- chalcopyrite AgAlS2: HSE06+D3 computed bandgap 3.3 eV [experiment: band gap 3.13 eV (chalcopyrite)]
- Mo2SeS3 [P3m1, trigonal]: HSE06 hybrid DFT computed bandgap 1.2 eV [experiment: Mo2SeS3 (alloy, P63/mmc): optical gap 1.79 eV (1 layer, photoluminescence)]